DFT (r2SCAN) gives CsGdMgTe3 (Cmcm) a formation energy per atom of -1.47 eV atom⁻¹.
r²SCAN+rVV10 predicts that Co3O2F4 (P21/c) has an incompressibility of 148 GPa.
r²SCAN+rVV10 predicts that (NH4)2C4O6N8·2H2O (P-1) has a G-modulus of 7 GPa and a Young's modulus E of 18 GPa.
r²SCAN+U gives Cu8Al15SiO32 (C2/m) a G-modulus of 92 GPa and a Young's modulus E of 241 GPa.
DFT (r2SCAN) predicts that Mg9In (P-6m2) has a G-modulus of 22 GPa and a Young's modulus E of 55 GPa.
r²SCAN+U gives Ca8YCr7F40 (P-1) a theoretical density of 3.14 g/cm^3 and an E_compound − E_competing phases of 28 meV/atom.
DFT (r2SCAN) gives C15 TaBe2 a G-modulus of 134 GPa and a Young's modulus E of 321 GPa.
DFT (r2SCAN) predicts that PtSi (platinum silicide) (P4/nmm) has an incompressibility of 196 GPa.
DFT (r2SCAN) gives Fe2Rh5Ge (Pbam) a theoretical density of 10.66 g/cm^3, an E_compound − E_competing phases of -2 meV/atom, a cohesive energy per atom of 5.35 eV atom⁻¹ and a N(EF) of 0.41 per eV per atom.
DFT-PBEsol gives LaCuGe2 (Cmcm) (compare: elements) a volume V from the PBE functional revised for solids (PBEsol) of 19.48 Å³ per atom and an E_form at the PBEsol level of -0.677 eV atom⁻¹.
DFT (r2SCAN) predicts that interstitial He in Mg2C3 (C2/m) has a He binding energy (one added atom) of -1.72 eV, an effective volume of one added helium atom of 7.6 Å^3 and a ΔM_tot of the cell on adding one He atom of 0.00 Bohr magnetons.
DFT (r2SCAN) predicts that the Hf2ReOs(311) surface (Fm-3m) has a surface energy of 2.76 J/m^2.
DFT (r2SCAN) predicts that the (110) surface of Co2FeSi (Fm-3m) has a workfunction of 4.87 eV.
r²SCAN+U gives Li4Mn3Ti2O10 (P-1) a largest local moment of 4.14 Bohr magnetons, a magnetization of 0.00 T and an energy change from FM to the most stable non-FM ordering of -25 meV per magnetic atom.
DFT (r2SCAN) predicts that Zr2Ti2C3 (R-3m) (remark: the magnetic order is undecided) has a magnetic moment of 0.00 μ_B/atom.
Experiment gives Mn7SiO12 (I41/acd) a volume of 10.38 Å³/atom (diffraction). r²SCAN+U predicts that Mn7SiO12 (I41/acd) has an atomic volume of 10.5 Å³ per atom.